Simulation summary

BaNbS<sub>3</sub> (space group No. 221) | DFT-r2SCAN | energy of formation -1.73 eV per atom
Ti<sub>4</sub>AuTl<sub>3</sub> (space group No. 123) | optB88-vdW | density of states within about 0.2 eV of the Fermi level 0.922 states/eV per atom
Mg<sub>3</sub>Cu<sub>2</sub>Zn<sub>2</sub>P<sub>4</sub> (space group No. 164) | DFT-PBEsol | density of states within about 0.4 eV of the Fermi level 0.075 states/eV per atom
CaTiO<sub>3</sub> (space group No. 87), at the lattice parameters of PbTiO<sub>3</sub> | DFT-r2SCAN | hole mass (harmonic mean over directions) 2.160 m_e
HfTi<sub>2</sub>Cr<sub>2</sub>N<sub>5</sub> (space group No. 160), ε<sub>biax</sub> = +2.4% in the (0001) plane | DFT-PBEsol | density of states within about 0.2 eV of the Fermi level 0.385 states/eV per atom | spin polarisation near the Fermi level 2.73 % | largest spin moment on one atom 2.244 μB | energy relative to the unstrained cell 17.48 meV/atom | mean in-plane stress, positive in tension 12.35 GPa
TiCo<sub>4</sub>Al<sub>3</sub> (space group No. 139) | DFT-PBEsol | net moment 0.11 μB per atom
PtPd<sub>6</sub>Ag (space group No. 123) | DFT-r2SCAN | density of states within about 0.2 eV of the Fermi level 1.685 states/eV per atom
C<sub>14</sub>H<sub>24</sub>Si<sub>2</sub> (space group No. 12) | M05-2X | computed smallest direct gap 8.485 eV
C5H5N3O (space group P-1), at 4 GPa | revPBE0 | computed smallest direct gap 4.381 eV
Pb<sub>2</sub>ScBiO<sub>6</sub> (space group No. 225), at the lattice parameters of Pb<sub>2</sub>ScNbO<sub>6</sub> | DD-RSH-CAM | computed band gap 4.74 eV
MgCo<sub>3</sub>V<sub>4</sub>O<sub>12</sub> (space group No. 204) | BEEF-vdW | largest spin moment on one atom 1.504 μB
white tin (Sn) | SCAN | computed band gap 0.00 eV [measured: band gap 0 eV (a metal, no gap)]
Al<sub>5</sub>NAs<sub>2</sub>Sb<sub>2</sub> (space group No. 8), external pressure of 1 GPa | MS-B86bl | volume 23.1 Å³ per atom
ZrGeO<sub>4</sub> (space group No. 119) | DFT-HSE06 | elastic constant C33 281.2 GPa | elastic constant C44 47.19 GPa | Poisson's ratio (Hill average) 0.357 | longitudinal speed of sound in a polycrystal 7.343 km/s | transverse speed of sound in a polycrystal 3.466 km/s | elastic Debye temperature 502.9 K
CrPt<sub>5</sub>P (space group No. 123) | DFT-r2SCAN | net moment 0.48 μB per atom
Fe<sub>2</sub>NiB (space group No. 62), [001]–[100] shear strain: +1.5% | DFT (LDA) | net moment 1.06 μB per atom
RbKCuP (space group No. 11) | mBJ (remark: doubtful) | hole mass (harmonic mean over directions) 3.285 m_e
CrCo<sub>2</sub>Zn<sub>3</sub> (space group No. 65) | DFT-PBEsol | volume 12.1 Å³ per atom
Fe<sub>5</sub>GaAl<sub>2</sub> (space group No. 123) | DFT-PBEsol | net moment 0.55 μB per atom
Ti<sub>2</sub>VPt (space group No. 40) | OFR2 (remark: doubtful: it includes the strain energy of another functional's geometry) | energy of formation -0.61 eV per atom
Mg<sub>4</sub>GaIn<sub>5</sub> (space group No. 123) | mBEEF | density of states within about 0.2 eV of the Fermi level 0.369 states/eV per atom
PbLa<sub>2</sub>Nb<sub>2</sub>O<sub>9</sub> (space group No. 139) | DFT-PBEsol | volume 13.8 Å³ per atom
CrAl5 (space group P-62m) | SCAN+rVV10 | net moment 0.28 μB per atom
HfZrSeS<sub>5</sub> (space group No. 6) | rev-vdW-DF2 (remark: without LO-TO splitting) | top optical phonon 495 cm⁻¹
UMo<sub>6</sub>S<sub>8</sub> (space group No. 148) | SOGGA11 (remark: doubtful: it includes the strain energy of another functional's geometry) | energy of formation -0.72 eV per atom
Mg4Sc5Ni (space group P4/mmm) | vdW-DF-C09 | energy of formation -0.11 eV per atom
FeCo<sub>3</sub>B<sub>4</sub> (space group No. 6), under uniaxial strain of -2.25% in the [010] direction, other dimensions fixed | OFR2 | density of states within about 0.2 eV of the Fermi level 0.429 states/eV per atom | spin polarisation near the Fermi level -41.97 % | largest spin moment on one atom 1.056 μB
Ba<sub>3</sub>ZnSe<sub>4</sub> (space group No. 167) | B1WC | computed band gap 2.71 eV
NbCr<sub>3</sub>Al<sub>2</sub>C<sub>2</sub> (space group No. 156), -3% (0001) biaxial strain, out-of-plane dimension fixed | HISS | energy relative to the unstrained cell 37.26 meV/atom | mean in-plane stress, positive in tension -18.21 GPa
SbNS<sub>2</sub>Cl<sub>6</sub> (space group No. 71), external pressure of 2 GPa | r2SCAN+D3(BJ) | volume 23.0 Å³ per atom [measured: SbNS2Cl6 (Immm) at ambient pressure: volume 26.22 Å³/atom (diffraction)]
NbCo<sub>3</sub>Si<sub>5</sub> (space group No. 119) | r2SCAN+rVV10 | density of states within about 0.2 eV of the Fermi level 0.302 states/eV per atom
Ba<sub>3</sub>SrAu<sub>2</sub>O (space group No. 12), ε_[010] = +0.5%, uniaxial | MACE-MPA-0 (machine-learned potential) | volume 33.4 Å³ per atom